We ran PBEsol on v_Fe⁰ in FeNi2Pt (space group Cmmm, No. 65) (32-atom supercell, elemental reference states) and found that its energy of formation is 1.4 eV.

When perovskite BaS3Zr (space group Pnma, No. 62) is calculated with PBEsol, the formation energy from the elements is -1.9 eV per atom.

When ordered Mg3Sb0.5PAs0.5 (space group C2/m, No. 12) is calculated with SCAN, the calculated band-gap energy is 0.0 eV.

We ran PW91 on the (10-11) In surface (space group R-3m, No. 166) (film thickness 5.8 Å) (remark: doubtful) and found that its N(E) within ~0.2 eV of E_F is 0.672 states/eV per atom.

We ran MACE-MPA-0 (machine-learned potential) on v_O⁰ in Ba2I2O (space group Ibam, No. 72) (30-atom supercell, elemental reference states) and found that its energy of formation is 6.0 eV.

When Sb_Te (site 1 of 3) in ordered ZnSe0.5Te0.5 (space group Pm, No. 6) (1 out of 6) is calculated with PBEsol, the a is 7.211 Å, the lattice parameter b is 4.083 Å, the lattice parameter c is 10.20 Å, the ⟨d_NN⟩ (dopant site, 4-fold coordination) is 2.574 Å and the ΔV_atom/V_atom is -0.235 %.

We ran PET-OMat-S (machine-learned potential) on HfSeTe (space group P3m1, No. 156) (remark: doubtful: it includes the strain energy of another functional's geometry) and found that its formation energy from the elements is -1.1 eV per atom.

When Pt_Co in hcp Co (1 out of 36) is calculated with PBEsol, the substitution energy E_sub is -0.1 eV.

When v_Ag⁰ in Heusler AgAuZn2 (32-atom supercell) is calculated with revTPSS, the N(E) within ~0.4 eV of E_F is 0.266 states/eV per atom.

When a 2D form of ordered Cd0.5Zn0.5Br2 (space group C2/m, No. 12) (2-layer-thick film) is calculated with PBE+D3(BJ), the valence band maximum below the vacuum level is 7.0 eV.

We ran PBE on the (101) tetragonal GeO2 surface (film thickness 9.7 Å) (remark: doubtful: it includes the strain energy of another functional's geometry) and found that its surface energy σ is 1.3 J/m^2.

We ran PBE on the (110) zinc-blende AsGa surface (film thickness 8.1 Å) and found that its surface energy σ is 0.6 J/m^2. As measured, it has a surface energy of 0.86 J/m² (zinc-blende, (110) face).

We ran optB86b-vdW on a neutral Al vacancy in Na3AlP2 (space group C2/c) (24-atom cell, from the pure elements) (remark: doubtful: it includes the strain energy of another functional's geometry) and found that its energy of formation is 4.2 eV.

When Al3GaN3P (space group P3m1, No. 156) is calculated with PBE, the a is 3.311 Å, the lattice parameter c is 11.00 Å, the mass density is 3.557 g/cm³, the average distance from each atom to its closest neighbor is 1.978 Å and the minimum interatomic distance is 1.905 Å.

When the (001) MnP-type PtSi surface (film thickness 8.9 Å) is calculated with PBEsol, the average distance from each atom to its closest neighbor is 2.399 Å, the distance between the top and bottom atomic planes of the slab is 7.884 Å and the minimum interatomic distance is 2.369 Å.

When Sb_Te in antifluorite K2Te (1 out of 8) is calculated with LDA, the highest spin magnetic moment among all atomic sites is 0.717 μB.

We ran PBE on WRuO4 (space group Cmmm) and found that its incompressibility is 252 GPa.

When In_Ge in ordered Sn0.5Ge0.5O2 (space group I4_1/a, No. 88) (25% In doping) is calculated with PBEsol, the total spin moment m_s of the cell is 1 μB and the highest spin magnetic moment among all atomic sites is 0.087 μB.

When a sheet of PbI2 (space group P63mc) (2 layers) is calculated with HSE06@PBE, the calculated smallest valence-to-conduction band gap at the same k-point is 3.117 eV. In experiments on bulk PbI2 (4-layer polytype, P63mc), the band gap is 2.56 eV (4.2 K).

When N substituting for O (next to 1 Al, 1 La and 2 Y) in LaY2AlO6 (space group R3) (16.7% N) is calculated with WC, the calculated largest gap near E_F is 2.647 eV and the calculated electronic gap between occupied and empty levels is 0.634 eV.

We ran PBE0 on Hf2GeSiO8 (space group I-4) and found that its calculated largest gap near E_F is 6.878 eV and its calculated electronic gap between occupied and empty levels is 6.878 eV.

We ran LDA on v_Bi⁰ in Bi2Te3 (space group R-3m, No. 166) (35-atom supercell) (remark: doubtful: the moment doesn't fit the electron count, so bands are partly filled on this k-mesh) and found that its total spin moment m_s of the cell is 0.596 μB and its highest spin magnetic moment among all atomic sites is 0.102 μB.

We ran r2SCAN on the (110) Cu5Ni surface (space group C2/m, No. 12) (film thickness 9.8 Å) and found that its N(E) within ~0.2 eV of E_F is 0.357 states/eV per atom.

We ran PBEsol on a neutral Ag vacancy (next to 8 Ag, 2 Al and 2 Cu) in Ag7Cu6Al (space group Pm) (28-atom cell) and found that its N(E) within ~0.4 eV of E_F is 0.302 states/eV per atom.